{"formula": "GaSbO₄", "sg": "P3₁21", "xc": "SevenNet-0 (machine-learned potential)", "atomic volume [Å^3/atom]": 16.1}
{"formula": "trigonal Se", "sg": "P3₂21", "xc": "PBE+D3(BJ)", "atomic volume [Å^3/atom]": 24.4, "experiment": "volume 26.10 Å³/atom (diffraction)"}